DFT results

Crystal, Symmetry, System, Method, Remark, Result, lab value
Pb2SnTiO6, Pmm2, +4.5% shear strain between [100] and [010], GGA-PBE, doubtful, hole effective mass (harmonic mean over directions) 0.687 m0, -
BaSr2Hf3O9, P-3m1, -, GGA-PBE, doubtful: it includes the strain energy of another functional's geometry, enthalpy of formation -3.38 eV/atom, -
V2PO5, C2/c, -, PBE+U, -, lattice parameter a 7.742 Å; cell length b 7.744 Å; unit-cell parameter c 7.379 Å; conventional unit-cell parameter β 121.4 deg, "a = 7.57, b = 7.57, c = 7.232 Å (single crystal, 300 K, single-crystal neutron diffraction, on the paper's own axes)"
GeO4Te, Cmmm, at 10 GPa, GGA-PBEsol, doubtful: the gap is so narrow that the bands may be inverted, average electron effective mass 0.78 m0, -
PbMg5S3Se3, Cm, at 2 GPa, r2SCAN meta-GGA, doubtful, hole effective mass (harmonic mean over directions) 1.204 m0, -
Mg2O6TiZr, Fm-3m, -, rigid-ion Morse (force field), -, mean atomic volume 12.5 Å^3/atom, -
Al6NbTi, P4/mmm, -, PET-OMat-S (machine-learned potential), -, elastic stiffness constant C44 90.02 GPa; Poisson's ratio (Voigt–Reuss–Hill average) 0.191; polycrystalline longitudinal elastic wave velocity vl 7.583 km/s; polycrystalline transverse sound velocity 4.688 km/s; θD from elastic constants 611.9 K, -
GeCr2SiTe6, R3, -, rVV10, -, lattice parameter a 6.939 Å; unit-cell parameter c 20.66 Å; calculated density 5.611 g/cm³; mean nearest-neighbor separation 2.597 Å; min. Ge–1NN distance 2.369 Å; maximum distance from Ge to its first-shell neighbors 2.654 Å, -